SnV2S5Te (P3m1, trigonal), +1% biaxial strain in the (0001) plane
functional: DFT (LDA)
D(E) averaged from about 0.2 eV below to about 0.2 eV above EF: 0.644 states/eV per atom
spin polarisation of the electronic states near the Fermi level: -33.36 %
largest atomic spin magnetic moment: 0.507 μB

MnCoPdAu6 (Cm)
functional: SevenNet-0 (machine-learned potential)
ΔHf: 0.03 eV atom⁻¹

anatase-type ZrO2 (I41/amd)
functional: HSE06@PBE
calculated bandgap: 5.89 eV
experimental value: ZrO2 (phase not stated): band gap 5.8 eV (indirect)

COSe (R3m), at 2 GPa
functional: rVV10
remark: doubtful
electron effective mass: 1.15 m0

Sr2LuBiO6 (C2/m, monoclinic), -0.8% biaxial strain in the (010) plane
functional: DFT-HSE06
calculated bandgap: 3.80 eV

Ga4Al3P6As (R3m, rhombohedral), -1% biaxial strain in the (10-10) plane
functional: DFT-HSE06
calculated bandgap: 1.97 eV

Ta5Fe4Co (P4/mmm, tetragonal)
functional: PET-OMat-S (machine-learned potential)
average volume per atom: 14.4 Å³/atom

MnFePtNi (Pmmm, orthorhombic), at 1.5 GPa
functional: DFT-PBEsol
magnetic moment per atom: 0.00 μB per atom

cubic perovskite calcium manganate
functional: DFT-HSE06
remark: not the ground state
ΔHf: -2.23 eV atom⁻¹
experimental value: CaMnO3 (Pnma): formation enthalpy -1238 kJ/mol (powder)

Mg6GeO8 (Fm-3m, cubic), -1.6% biaxial strain in the (001) plane
functional: DFT-HSE06
calculated bandgap: 6.35 eV

CSi7 (P-4m2, tetragonal)
functional: SevenNet-0 (machine-learned potential)
average volume per atom: 17.2 Å³/atom

TaNb2Mo3 (P2/m), -1.5% biaxial strain in the (001) plane
functional: DFT-r2SCAN
D(E) averaged from about 0.2 eV below to about 0.2 eV above EF: 0.634 states/eV per atom
energy relative to the unstrained structure: 5.442 meV/atom
average in-plane stress (tensile positive): -3.221 GPa